Simulation summary

- O4TaTi [R-3m]: r2SCAN+rVV10 density of states N(E) averaged over approximately E_F ± 0.2 eV 0.700 states/eV per atom, degree of spin polarisation around E_F 99.82 %, maximum spin magnetic moment on a single atom 0.897 μ_B
- LaYO3 [C2/m], -3% biaxial strain in the (001) plane, other dimensions held: SevenNet-0 (machine-learned potential) strain-induced change in total energy 26.77 meV per atom, avg. in-plane stress (+ = tension) -9.843 GPa
- HfZrN2 [P4/mmm], -2% uniaxial strain along [100]: SevenNet-0 (machine-learned potential) volume per atom 12 A^3/atom
- MgO5Sn2 [Cmcm]: LAK calculated lowest direct bandgap 2.933 eV
- A15 V3Pb [Pm-3n]: SevenNet-0 (machine-learned potential) volume per atom 16 A^3/atom [experiment: volume 15.04 Å³/atom (diffraction)]
- AlBN2 [Amm2]: optB88-vdW hole effective mass m_h* harmonically averaged over directions 1.213 m0
- Bi2Sb4Se6Te3, nanosheet, biaxially strained in plane by -2.4%: HSE06@PBE calculated band gap 1.5 eV
- ordered Ga0.5Al0.5Sb [P-4m2]: MACE-MPA-0 (machine-learned potential) bulk modulus B_0 52 GPa
- ZrRuN2 [P-3m1]: DFT-PBEsol crystal density 8.496 g/cc, average nearest-neighbour interatomic distance 2.184 Å, a 3.005 Å, unit cell dimension c 5.505 Å, average Ru-site bond length (6 nearest neighbors) 2.153 Å
- LaN3O6 [R3m], biaxially strained by -3.6% in the (0001) plane, cell otherwise fixed: B3LYP calculated band gap 4.4 eV
- Pb4SSe2Te [C2/m], +1% uniaxial strain parallel to [010]: DFT-PBE volume per atom 31 A^3/atom
- Co2PtSi6 [Immm]: PET-OMat-S (machine-learned potential) Voigt–Reuss–Hill shear modulus 46.90 GPa, VRH-averaged elastic modulus E 128.6 GPa, Poisson's ratio (Voigt–Reuss–Hill average) 0.371, longitudinal wave speed c_L in a polycrystal 5.985 km/s, shear sound speed (polycrystalline) 2.708 km/s, Debye temperature derived from elastic moduli 378.2 K